Computed values

| crystal | symmetry | case | theory | remark | result | expt. |
|---|---|---|---|---|---|---|
| zinc beryllium selenide (ZnBe<sub>3</sub>Se<sub>4</sub>) | P-43m, #215 | (310)-oriented surface | r2SCAN | - | γ<sub>surf</sub> 0.77 J m-2 | - |
| Hf2MoIn | P4/mmm | - | r2SCAN+rVV10 | - | bulk modulus 136 GPa | - |
| Cu<sub>2</sub>BeGeTe<sub>4</sub> | I-4, #82 | (102)-oriented surface | HSE06, as a correction to r2SCAN | from the mean of two faces 0.5 eV apart | ionisation energy calculated with HSE06 5.34 eV; electron affinity χ calculated with HSE06 4.54 eV | - |
| mercury cadmium ruthenium selenide (Hg<sub>3</sub>Cd<sub>8</sub>RuSe<sub>12</sub>) | P1, #1 | - | r2SCAN+rVV10 | - | magnetic moment 0.00 μB per atom | - |
| Zr5Mo | C2/m | (001) surface | r2SCAN | - | work function Φ 3.43 eV | - |
| La<sub>3</sub>SbTe<sub>2</sub> | Immm, #71 | - | r2SCAN+rVV10 | - | crystallographic density D<sub>x</sub> 6.43 g/cm³; ΔE vs. competing phases -2 meV atom⁻¹; energy of cohesion 5.16 eV/atom; D(E<sub>F</sub>) 0.53 per eV per atom | - |
| fcc cobalt | - | C interstitial | r2SCAN | - | binding energy of an extra carbon atom to the host lattice -1.75 eV; ΔV<sub>rel</sub>(C_i) 4.0 Å^3; change in total magnetic moment of the cell on adding one C atom -2.34 μB | - |
| Tm2Ni2Pb | Cmmm | - | r2SCAN | - | crystallographic density D<sub>x</sub> 11.08 g/cm³; ΔE vs. competing phases -15 meV atom⁻¹; D(E<sub>F</sub>) 0.56 per eV per atom | - |
| AgCuS (silver copper sulfide) | Cmcm, #63 | - | r2SCAN | - | bulk modulus 51 GPa | - |
| ordered Rb<sub>0.5</sub>Na<sub>2.5</sub>As | P3m1, #156 | - | r2SCAN+rVV10 | - | magnetic moment 0.00 μB per atom | - |
| Y3SiN2 | P63/mmc | - | r2SCAN+rVV10 | - | formation energy per atom -1.51 eV/atom | - |
| iron nickel arsenide (Fe<sub>3</sub>NiAs<sub>4</sub>) | Pm, #6 | - | r2SCAN+rVV10 | - | bulk modulus 107 GPa | - |
| thallium lutetium sulfide (TlLuS<sub>2</sub>) | R-3m, #166 | - | r2SCAN | - | formation energy per atom -1.68 eV/atom | - |
| tantalum germanide (Ta<sub>3</sub>Ge) | I-4, #82 | Cu interstitial | r2SCAN | - | binding energy of an extra copper atom to the host lattice -2.88 eV; ΔV<sub>rel</sub>(Cu_i) 14.2 Å^3; change in total magnetic moment of the cell on adding one Cu atom 0.00 μB | - |
| Pr<sub>24</sub>Mg<sub>7</sub>Al intermetallic | P4/mmm, #123 | - | r2SCAN | - | crystallographic density D<sub>x</sub> 5.77 g/cm³; ΔE vs. competing phases 39 meV atom⁻¹; D(E<sub>F</sub>) 1.06 per eV per atom | - |
| Ba2GeP2 | P21/c | - | r2SCAN | - | crystallographic density D<sub>x</sub> 4.53 g/cm³; ΔE vs. competing phases -26 meV atom⁻¹; energy of cohesion 4.00 eV/atom | - |
| CeSbTe | Pnma, #62 | - | r2SCAN+rVV10 | - | mean atomic volume 30.0 Å³/atom | volume = 30.15 Å³/atom (diffraction) |
| Sr<sub>12</sub>Al<sub>14</sub>O<sub>33</sub> (S12A7) | I-4, #82 | Se interstitial | r2SCAN, against HSE06's band edges | - | acceptor ionization energy 1.35 eV; ionisation energy of the defect's deepest level with respect to the closer band edge 1.35 eV | - |
| BiSb<sub>3</sub>Se<sub>6</sub> | P2<sub>1</sub>/m, #11 | - | HSE06 | - | calculated band gap 0.83 eV | - |
| ZrSb | P213 | (210) surface | r2SCAN | - | γ<sub>surf</sub> 1.21 J m-2 | - |
| nickel hafnium nitride (NiHf<sub>2</sub>N<sub>2</sub>) | I4/mmm, #139 | - | r2SCAN | - | bulk modulus 258 GPa | - |
| Sr10O(PO4)6 | P3 | - | r2SCAN+U, scaled to measurement | - | r2SCAN+U-derived photon energy of Mn(II) emission 2.23 eV | - |
| Fe<sub>4</sub>CoAl<sub>2</sub> intermetallic | R-3m, #166 | (11-20)-oriented surface, slab: large | BEEF-vdW, on RPBE's structures | - | energy of adsorption E<sub>ad</sub> of hydrogen at the BEEF-vdW level -0.61 eV; energy of adsorption E<sub>ad</sub> of nitrogen at the BEEF-vdW level -0.84 eV; ΔE_H* − ΔE_N* from BEEF-vdW 0.23 eV | - |
| Ba<sub>6</sub>Sb<sub>3</sub>O<sub>2</sub> | I4/mmm, #139 | - | r2SCAN+rVV10 | - | bulk modulus 37 GPa | - |
| ordered Mg<sub>0.75</sub>Hg<sub>0.25</sub>Te | P-43m, #215 | Ag substituting for Mg | r2SCAN+rVV10, against HSE06's band edges | - | acceptor ionization energy 0.68 eV; ionisation energy of the defect's deepest level with respect to the closer band edge 0.68 eV; photon energy ħω_max at the maximum of the defect emission band 1.12 eV; defect capture barrier E<sub>b</sub> (classical) 1.63 eV | - |
| copper palladium oxide (CuPdO<sub>2</sub>) | P4<sub>2</sub>/mmc, #131 | - | r2SCAN | - | formation energy per atom -0.69 eV/atom | - |
| dysprosium ruthenium silicide (Dy<sub>2</sub>RuSi<sub>2</sub>) | C2/m, #12 | - | r2SCAN | - | mean atomic volume 19.6 Å³/atom | - |
| TiZn<sub>4</sub> intermetallic | R-3m, #166 | - | r2SCAN+rVV10 | - | modulus of rigidity 47 GPa; E 124 GPa | - |
| Rh7Bi4S4 | C2/m | - | r2SCAN+rVV10 | - | crystallographic density D<sub>x</sub> 9.82 g/cm³; ΔE vs. competing phases 17 meV atom⁻¹; energy of cohesion 4.62 eV/atom; D(E<sub>F</sub>) 0.50 per eV per atom | - |
| vanadium chromium silicide (V<sub>3</sub>Cr<sub>3</sub>Si<sub>2</sub>) | R32, #155 | - | r2SCAN | - | bulk modulus 239 GPa | - |
| YHf2N3 | P-3m1 | (10-12) surface | r2SCAN | on (10−12), C next to Y, H to N and Y | CH<sub>4</sub> dissociation barrier relative to the adsorbed molecule at the r2SCAN level 0.93 eV; r2SCAN activation energy for CH<sub>4</sub> dissociation from the gas phase 0.796 eV; r2SCAN transition-state energy for CH<sub>4</sub> dissociation 0.80 eV | - |
| Hf<sub>4</sub>Ir<sub>2</sub>In<sub>5</sub> intermetallic | P2/m, #10 | - | r2SCAN | - | calculated band gap 0.00 eV | - |